{"compound": "ordered CuGaSe0.5Te1.5", "space_group": "Cm", "method": "PET-MAD-S 1.6 (machine-learned potential)", "transverse speed of sound in a polycrystal [km/s]": 2.039, "elastic Debye temperature [K]": 228.8}
{"compound": "CrMoB4", "space_group": "P6/mmm", "method": "HSE", "theoretical band gap [eV]": 0.00}
{"compound": "Ta4Mo3", "space_group": "I4/mmm", "system": "uniaxially strained by -1% along [100]", "method": "r²SCAN", "reflectance at 589 nm [%]": 53.97, "refractive index at 589 nm": 3.370, "extinction coefficient at 589 nm": 3.192, "refractive index at 193 nm": 1.221, "extinction coefficient at 193 nm": 3.350}
{"compound": "La3ScBiSb3", "space_group": "Amm2", "system": "cell parameters taken from La3YBiSb3", "method": "LAK", "theoretical band gap [eV]": 0.00}
{"compound": "orthorhombic KAlO2", "system": "-0.8% equibiaxial strain in (001)", "method": "r²SCAN", "electron effective mass [m_e]": 0.43}
{"compound": "LaGa2", "space_group": "P6/mmm", "method": "GGA-PBEsol", "volume [Å³/atom]": 23.3, "measured": "volume = 23.79 Å³/atom (diffraction)"}
{"compound": "Y2Zn2In", "space_group": "P4/mbm", "method": "PET-OMat-S (machine-learned potential)", "bulk modulus [GPa]": 62}
{"compound": "NpSn3", "space_group": "P4/mmm", "method": "r²SCAN", "theoretical band gap [eV]": 0.00, "measured": "NpSn3 (Pm-3m): band gap = 0 eV (a metal, no gap)"}
{"compound": "TlNiRhCl6", "space_group": "P-31m", "method": "HSE", "magnetic moment [μB/atom]": 0.22}
{"compound": "Zr2Co3Ni", "space_group": "R-3m", "method": "SevenNet-l3i5 (machine-learned potential)", "remark": "without LO-TO splitting", "highest zone-center phonon [cm-1]": 308}
{"compound": "ordered Sr0.25Ca0.75Ag", "space_group": "P3m1", "method": "PET-OMat-S (machine-learned potential)", "remark": "without LO-TO splitting", "highest zone-center phonon [cm-1]": 176}
{"compound": "IrPtNi2Al4", "space_group": "R-3m", "method": "GGA-PBEsol", "volume [Å³/atom]": 12.9}
{"compound": "TiMnAu6", "space_group": "P4/mmm", "method": "MACE-MPA-0 (machine-learned potential)", "lowest optical phonon at the zone centre (negative if imaginary) [cm⁻¹]": 48.17}
{"compound": "Ga2Hf2O7", "space_group": "C2/m", "method": "HSE", "formation energy [eV/atom]": -2.65}
{"compound": "B6As", "space_group": "R-3m", "method": "GGA-PBEsol", "lattice constant a [Å]": 6.131, "lattice constant c [Å]": 11.85, "density [g/cm³]": 3.610, "mean distance to the nearest neighbour [Å]": 1.782, "shortest distance from B to its first shell of neighbours [Å]": 1.726, "longest distance from B to its first shell of neighbours [Å]": 1.996, "measured": "a = 6.142, c = 11.892 Å (hexagonal), density = 3.583 g/cm³ (boron carbide type, rhombohedral, 300 K, X-ray)"}
{"compound": "CO2-III", "space_group": "Cmce", "system": "at 4 GPa", "method": "BEEF-vdW", "remark": "without LO-TO splitting", "highest zone-center phonon [cm-1]": 2384, "measured": "CO2 (alpha-CO2 (cubic), Pa-3): highest zone-centre phonon = 2344 cm⁻¹ (film, 65 K, infrared transmission spectroscopy)"}
{"compound": "TaNb11", "space_group": "Immm", "system": "+0.5% equibiaxial strain in (010)", "method": "GGA-PBEsol", "density of states within about 0.4 eV of the Fermi level [states/eV per atom]": 1.415, "energy relative to the unstrained cell [meV/atom]": 0.353, "mean in-plane stress, positive in tension [GPa]": 0.877}
{"compound": "V3O4Se2", "space_group": "P3m1", "method": "r2SCAN+D3(BJ)", "theoretical band gap [eV]": 0.00}
{"compound": "Ca2MoO5", "space_group": "C2", "system": "-0.75% equibiaxial strain in (001)", "method": "GGA-PBEsol", "energy relative to the unstrained cell [meV/atom]": 0.838, "mean in-plane stress, positive in tension [GPa]": -0.915}
{"compound": "Sn2P3O10", "space_group": "Cm", "method": "r²SCAN", "formation energy [eV/atom]": -2.05}
{"compound": "Mg2Pd2Ga", "space_group": "Immm", "method": "HSE", "remark": "doubtful: it includes the strain energy of another functional's geometry", "formation energy [eV/atom]": -0.74}
{"compound": "YZrGe", "space_group": "I4/mmm", "method": "MS2", "density of states within about 0.2 eV of the Fermi level [states/eV per atom]": 1.105}
{"compound": "TaAlGe", "space_group": "I4mm", "method": "PET-OMat-S (machine-learned potential)", "lowest optical phonon at the zone centre (negative if imaginary) [cm⁻¹]": 142.6}
{"compound": "PbGe3", "space_group": "P-4m2", "system": "-0.5% biaxial strain in the (110) plane", "method": "WC", "density of states within about 0.2 eV of the Fermi level [states/eV per atom]": 0.115}